Computed values

At the r2SCAN+D3(BJ) level, GaInS2 [#187] shows a calculated band gap of 1.56 eV.
At the GGA-PBE level, SnSiC2 [#160] shows a formation energy of 0.61 eV per atom.
At the rev-vdW-DF2 level, Ca3SnI8 [P3m1] (-1% biaxial strain in the (0001) plane) shows a lattice constant a of 4.424 Å, a lattice constant c of 28.17 Å, a density of 4.362 g/cm³, a mean distance to the nearest neighbour of 3.140 Å, a shortest distance from I to its first shell of neighbours of 3.123 Å and a longest distance from I to its first shell of neighbours of 3.192 Å.
According to optB88-vdW, Lu2O3 [#160] has a volume of 14.3 Å³ per atom. As measured, Lu2O3 (I213) has a volume of 14.02 Å³/atom (diffraction).
According to revPBE+D3(BJ), SrFCl [#129] has a volume of 20.2 Å³ per atom. As measured, it has a volume of 19.74 Å³/atom (diffraction).
At the GGA-PBE level, Mn7NaO7F [#156] (+1.6% uniaxial strain along [0001]) (remark: not the ground state) shows a net magnetic moment of 2.19 μB per atom.
According to GGA-PBEsol, FeRuPr2Si2 [#115] (remark: doubtful) has a formation energy of -0.69 eV per atom.
At the rev-vdW-DF2 level, WMo3Te8 [Pmm2] shows a density of 8.140 g/cm³, a mean distance to the nearest neighbour of 2.732 Å, a lattice constant a of 3.535 Å, a lattice constant b of 14.07 Å, a lattice constant c of 6.123 Å and a mean distance from the Te site to its 3 nearest neighbours of 2.732 Å.
At the PBE0 level, NbAlO4 [#60] (+2.4% biaxial strain in the (001) plane, other dimensions held) shows a calculated band gap of 4.83 eV.
According to r²SCAN, AlGaN2 [#12] has a lattice constant a of 10.51 Å, a lattice constant b of 3.300 Å, a lattice constant c of 5.718 Å, a density of 4.960 g/cm³, a mean distance to the nearest neighbour of 1.901 Å and a β of the conventional cell of 122.6 °.
According to rev-vdW-DF2, AlGaZnO4 [#74] (+4.5% biaxial strain in the (100) plane) has a calculated band gap of 2.48 eV.
According to GGA-PBEsol, B2 TaRu [Pm-3m] (remark: doubtful: the cell is unstable against strain in DFT) has an elastic constant C11 of 141.8 GPa, an elastic constant C12 of 340.8 GPa and an elastic constant C44 of 91.40 GPa.
At the GGA-PBE level, Cu2Ni [I4/mmm] shows a density of 8.924 g/cm³, a mean distance to the nearest neighbour of 2.517 Å, a lattice constant a of 2.537 Å, a lattice constant c of 10.74 Å and a mean distance from the Cu site to its 12 nearest neighbours of 2.541 Å.
According to r²SCAN, an ultrathin sheet of BiSnSbTe4 (remark: doubtful) has an electron affinity of 4.29 eV.
According to GGA-PBE, SrCsBr3 [#62] (+3% biaxial strain in the (001) plane) has a longest distance from Cs to its first shell of neighbours of 4.107 Å and a strain normal to the (001) plane of -3.684 %.
At the GGA-PBEsol level, Si2GeSn [#156] (-0.75% uniaxial strain along [1-100]) shows a calculated band gap of 0.00 eV.
According to EAM (force field), Fe2Co2PtNi [Amm2] (-1% biaxial strain in the (001) plane) has a volume of 11.5 Å³ per atom.
According to MACE-MPA-0 (machine-learned potential), W2MnSi [#225] (remark: not the ground state) has a volume of 13.7 Å³ per atom.
According to HSE03, an ultrathin sheet of TaInS2Se2 has a calculated smallest direct gap of 0.832 eV.
At the GGA-PBEsol level, PtPdOTe [#25] shows a formation energy of -0.18 eV per atom.
According to PBEsol+SOC, SnGeSe2 [#166] (+1% biaxial strain in the (0001) plane, other dimensions held) has an energy relative to the unstrained cell of 1.980 meV/atom and a mean in-plane stress, positive in tension of 1.304 GPa.
At the r²SCAN level, a sheet of WSe2 (-1.2% biaxial strain in its plane) shows an electron affinity of 5.09 eV.
At the GGA-PBEsol level, AgMoK2Br6 [#225] shows a lattice constant a of 10.63 Å, a density of 4.205 g/cm³ and a mean distance to the nearest neighbour of 2.828 Å.
According to LDA, W4S5Se3 [#6] (+1% biaxial strain in the (001) plane) has a mean electron effective mass of 0.48 electron masses.
At the GGA-PBE level, PbGeSe4 [Cmmm] shows a lowest optical phonon at the zone centre (negative if imaginary) of -85.99 cm⁻¹.
At the PW91 level, wurtzite AlP shows a calculated band gap of 2.02 eV. Experimentally, AlP (zincblende, F-43m) has a band gap of 2.49 eV (0 K, indirect).
At the PBE+U level, Li-aegirine (FeLiSi2O6) [#15] shows a net magnetic moment of 0.00 μB per atom.
At the GGA-PBE level, rhombohedral TiBaO3 shows an energy relative to the P4mm structure of -2.50 meV/atom.
At the r²SCAN level, TaNa2SbO6 [#148] (remark: doubtful: it includes the strain energy of another functional's geometry) shows a formation energy of -2.37 eV per atom.
At the Tersoff (force field) level, 2H-SiGe (-4.5% uniaxial strain along [11-20]) shows a lowest optical phonon at the zone centre (negative if imaginary) of 126.2 cm⁻¹.
According to GGA-PBE, Al2YLuO6 [#155] has a hole mass (harmonic mean over directions) of 0.914 m_e.
According to rVV10, PtWS2Se2 [#12] (at 1 GPa) has a density of states within about 0.2 eV of the Fermi level of 0.484 states/eV per atom.